Computed values

1. NbHfO4 (I-4m2): r2SCAN+rVV10 average DOS within approximately ±0.2 eV of the Fermi level 0.841 states/eV per atom
2. GaCu2Mn (Fm-3m), initial space group I4/mmm: PBEsol+DMFT highest long-lived on-site d-electron moment in the paramagnetic (PM) phase 3.447 μB, largest instantaneous d-shell magnetic moment 3.598 μB
3. D03 Fe3Ge, ε_[111] = +1%, uniaxial: MS2 average DOS within approximately ±0.2 eV of the Fermi level 0.830 states/eV per atom, ⟨v_F⟩ 3.311 10⁵ m/s, spin polarisation of the electronic states near the Fermi level -29.76 %, largest single-site spin moment (m_max) 2.418 μB, E_strain 1.530 meV per atom, uniaxial tensile stress (negative in compression) 0.503 GPa [measured: unstrained Fe3Ge (Pm-3m): ordered moment = 2.2 μB (for Fe, magnetization and Mossbauer spectroscopy)]
4. PdCu4Ag (F-43m): MACE-MPA-0 (machine-learned potential) Voigt–Reuss–Hill shear modulus 48.85 GPa, Young's modulus (Voigt–Reuss–Hill average) 128.8 GPa, elastic modulus C11 169.7 GPa, elastic modulus C12 92.29 GPa, elastic modulus C44 57.09 GPa, ν_VRH 0.318
5. Mo4Ir (I4/m): GGA-PBEsol V/N 15.1 Å³ per atom
6. V2Zr2Si3 (C2/m): GGA-PBEsol average DOS within approximately ±0.2 eV of the Fermi level 0.594 states/eV per atom
7. delafossite CuAlO2 (R-3m), +1% uniaxial strain along [0001]: rigid-ion Morse (force field) E_strain 2.311 meV per atom, uniaxial tensile stress (negative in compression) 7.338 GPa
8. Sr2BaPBi (P4/mmm): r²SCAN E_f -1.09 eV/atom
9. Au2InSn (R3m): r²SCAN E_f -0.14 eV/atom
10. Nb2Co2SiGe (P-4m2), +2.4% uniaxial strain along [001]: MS-PBEl V/N 15.0 Å³ per atom
11. AlInCu2Se4 (Aem2): PET-OMat-S (machine-learned potential) V/N 23.8 Å³ per atom
12. HfSc3N4 (Cmmm): r²SCAN E_f -2.24 eV/atom
13. SrCo2O3 (Cmmm): r2SCAN+SOC average DOS within approximately ±0.2 eV of the Fermi level 0.436 states/eV per atom, highest atom-resolved orbital moment m_L in absolute value 0.073 μB
14. orthorhombic VCaO3, at 8 GPa: GGA-PBEsol net spin moment 0.04 μ_B/atom
15. hcp Fe, uud spin arrangement: GGA-PBEsol (remark: doubtful) largest single-site spin moment (m_max) 0.000 μB [measured: Fe (γ (fcc)): ordered moment = 0.7 μB (for Fe, precipitates in fcc copper, 1.5-4.6 K, neutron diffraction)]
16. ε-FeSi (P2_13): HSE06 cell parameter a 4.383 angstrom, density 6.622 g/cm^3, mean nearest-neighbour distance 2.240 angstrom, min. Fe–1NN distance 2.240 angstrom, maximum distance from Fe to its first-shell neighbors 2.687 angstrom [measured: a = 4.489 Å (B20, 298 K), density = 6.09 g/cm³ (cubic)]
17. MgCd2Zn4Te7 (R3m), +1.5% biaxial strain in the (0001) plane, other dimensions held: r²SCAN mean nearest-neighbour distance 2.706 angstrom, min. Te–1NN distance 2.657 angstrom, maximum distance from Te to its first-shell neighbors 2.846 angstrom
18. RbH3Cu2S2O10 (C2/m): SevenNet-0 (machine-learned potential) (remark: not the ground state) V/N 11.8 Å³ per atom
19. SnGa2ZnN4 (Pm): SOGGA11 (remark: without LO-TO splitting) highest Γ-point phonon frequency 691 1/cm
20. vacancy-ordered double perovskite SnCs2Cl6: WC V/N 29.1 Å³ per atom [measured: volume = 30.78 Å³/atom (diffraction)]
21. Mn2Sb3 (R-3c): PBEsol+DMFT highest long-lived on-site d-electron moment in the paramagnetic (PM) phase 1.638 μB, largest instantaneous d-shell magnetic moment 2.467 μB, effective mass enhancement 3.472
22. Ga2In2PSb3 (P3m1): GGA-PBEsol E_f -0.04 eV/atom
23. VCo2PdN (P4/mmm): r²SCAN average DOS within approximately ±0.2 eV of the Fermi level 0.714 states/eV per atom, spin polarisation of the electronic states near the Fermi level 5.00 %, largest single-site spin moment (m_max) 1.667 μB
24. Pd4RuFe3Sc8 (I4/mmm), at 9 GPa: r²SCAN average DOS within approximately ±0.4 eV of the Fermi level 0.290 states/eV per atom